DD-RSH-CAM predicts that CaSe3Sn2 (Immm) has a calculated smallest valence-to-conduction band gap at the same k-point of 0.918 eV. HSE06 predicts that ordered NaCuS0.5Se0.5 (Amm2) has a calculated smallest valence-to-conduction band gap at the same k-point of 2.130 eV. GLLB-SC predicts that S5SeZr3 (R3) (+0.5% equibiaxial strain in (0001)) has a calculated smallest valence-to-conduction band gap at the same k-point of 2.397 eV. HSE03 gives 4H-silicon carbide (P63mc) (+0.5% equibiaxial strain in (10-10)) a calculated smallest valence-to-conduction band gap at the same k-point of 4.140 eV. When unstrained SiC (cubic, F-43m) is measured, the smallest direct gap is 6.0 eV (300 K). PBEsol gives AlF2O6ScSe2 (Pm) a calculated smallest valence-to-conduction band gap at the same k-point of 3.650 eV. r2SCAN gives ordered Sc0.5Al0.5N (P4/mmm) (at a pressure of 2 GPa) a calculated smallest valence-to-conduction band gap at the same k-point of 1.119 eV. LDA gives BP (boron phosphide) (P-6m2) (uniaxial strain ∥ [1-100]: -2%) a calculated smallest valence-to-conduction band gap at the same k-point of 0.651 eV. Experiment gives BP (F-43m) a smallest direct gap of 4.25 eV (film, photo- and electroreflectance). PBEsol predicts that Cd2STe (P-4m2) (+1.2% uniaxial strain along [100]) has a calculated smallest valence-to-conduction band gap at the same k-point of 0.416 eV. r2SCAN+D3(BJ) gives As2BeRb4 (R-3m) (constrained to the Cs4BeAs2 lattice) a calculated smallest valence-to-conduction band gap at the same k-point of 0.909 eV. HSE06 gives Br2I2In2Pb (C2/m) (+2.4% equibiaxial strain in (100)) a calculated smallest valence-to-conduction band gap at the same k-point of 2.194 eV. r2SCAN gives GeMg4S5 (I4) a calculated smallest valence-to-conduction band gap at the same k-point of 2.027 eV. HSE06 predicts that FInLi2O2 (P-3m1) has a calculated smallest valence-to-conduction band gap at the same k-point of 4.626 eV. HSE06 predicts that Ca2LaO6Ta (R-3) (constrained to the Sr2LaTaO6 lattice) has a calculated smallest valence-to-conduction band gap at the same k-point of 5.252 eV. PBEsol0 gives ordered Mg0.2Cd0.2Zn0.6Se (Imm2) a calculated smallest valence-to-conduction band gap at the same k-point of 2.844 eV. r2SCAN-L gives Al5InN6 (P31m) a calculated smallest valence-to-conduction band gap at the same k-point of 3.317 eV. LDA (VWN) gives FeSi-type ruthenium monosilicide (P213) (uniaxial strain ∥ [110]: -0.5%) a calculated smallest valence-to-conduction band gap at the same k-point of 0.319 eV. As measured, unstrained RuSi (P213) has a band gap of 0.26 eV (electrical transport).